DFT results

| Crystal | Space group | Case | Theory | Remark | Result | measured |
|---|---|---|---|---|---|---|
| Ir2Co2PtAl5 | P-1 | Pb_Al center (next to 6 Al, 3 Co, 4 Ir and 1 Pt), substituted fraction x = 1/15 | MS-B86bl | doubtful: it includes the strain energy of another functional's geometry | energy of substitution 4.1 eV | - |
| Ti4FePd3 | P4/mmm | - | LDA | - | N(E) within ~0.2 eV of EF 1.076 states/eV per atom | - |
| LaInSe2 | R-3m | - | PBEsol | - | C44 24.96 GPa; VRH Poisson's ratio 0.281; polycrystalline P-wave velocity 3.387 km/s; polycrystalline transverse sound velocity 1.869 km/s; elastic-constant Debye temperature TD 198.9 K | - |
| Y4Ir4Ga | C2/m | Vac_Y^{0} center (6-fold site), 27-atom simulation cell | TM | - | N(E) within ~0.4 eV of EF 0.611 states/eV per atom | - |
| Pb2CdSeTe2 (010) surface | Imm2 | 6.2 Å thick layer | r2SCAN | - | ionisation energy 4.7 eV | - |
| AlSnS2 (11-20) surface | R-3m | 8.6 Å thick layer | PBEsol | - | N(E) within ~0.2 eV of EF 0.248 states/eV per atom | - |
| Sb2AsSe2 | C2/m | - | r2SCAN+D3(BJ) | doubtful: the gap is so narrow that the bands may be crossed or inverted | calculated direct gap Eg,dir 0.369 eV | - |
| LaRuFeP2 (100) surface | I-4m2 | 3.9 Å thick layer | PBEsol+SOC | - | largest atomic spin magnetic moment 1.707 Bohr magnetons; maximum on-site orbital magnetic moment (absolute value) 0.035 Bohr magnetons | - |
| La2CrAl3 (10-10) surface | P63/mmc | 4.9 Å thick layer | PBEsol | - | work function Φ 2.8 eV | - |
| InGaTe3 (100) surface | C2 | 6.4 Å thick layer | PBEsol | - | ionisation energy 5.2 eV | - |
| ScW (100) surface | P4/nmm | 11.2 Å thick layer | HSE06 | - | work function Φ 3.4 eV | - |
| La5In3O | Fmmm | Sn_In center (9-fold site), substituted fraction x = 1/12 | PBEsol | - | energy of substitution -0.8 eV | - |
| BaPtBi (11-20) surface | P63/mmc | 9.4 Å thick layer | v2-sregTM | - | N(E) within ~0.4 eV of EF 0.777 states/eV per atom | - |
| Rh3Co7 (010) surface | Amm2 | 12.8 Å thick layer | LDA | - | N(E) within ~0.2 eV of EF 1.259 states/eV per atom; spin polarization near EF -31.90 %; largest atomic spin magnetic moment 1.964 Bohr magnetons | - |
| Sr2Bi2O2Te3 (010) surface | C2/m | 4.2 Å thick layer | WC | - | ionisation energy 4.9 eV | - |
| Pt5Ni4 | I4/mmm | (110) surface, 17.0 Å film | r2SCAN | - | calculated energy gap 0.0 eV | - |
| Y2Rh2In (010) surface | Immm | 8.7 Å thick layer | WC | - | N(E) within ~0.2 eV of EF 0.739 states/eV per atom | - |
| lanthanum niobate (010) surface | P2/c | 11.3 Å thick layer | HSEsol+SOC | - | calculated direct gap Eg,dir 5.224 eV | bulk LaNbO4 (monoclinic fergusonite, C2/c): band gap 4.35 eV (powder, UV-vis diffuse reflectance) |
| Mg2Zn2STe3 | Pm | - | r2SCAN | - | unit-cell edge length a 7.015 Å; b-axis length 4.310 Å; lattice parameter c 7.523 Å | - |
| RhAsS | Pca21 | (010) surface, 17.3 Å film | TASK | - | ionisation energy 4.9 eV | - |
| La2Sb | P4/nmm | neutral Sb vacancy, 24-atom cell | HSE06 | - | N(E) within ~0.4 eV of EF 0.936 states/eV per atom | - |
| CaPtPdGa2 (100) surface | P4/nmm | 8.2 Å thick layer | HISS | - | work function Φ 3.7 eV | - |
| LaRuSn | C2/m | - | PET-OMAD-S (machine-learned potential) | - | Voigt–Reuss–Hill shear modulus 41.06 GPa; VRH-averaged elastic modulus E 104.5 GPa; VRH Poisson's ratio 0.273; polycrystalline P-wave velocity 3.924 km/s; polycrystalline transverse sound velocity 2.194 km/s; elastic-constant Debye temperature TD 254.7 K | - |
| NbFeP | Pnma | - | HSE06 | - | mean atomic volume 12 A^3/atom | - |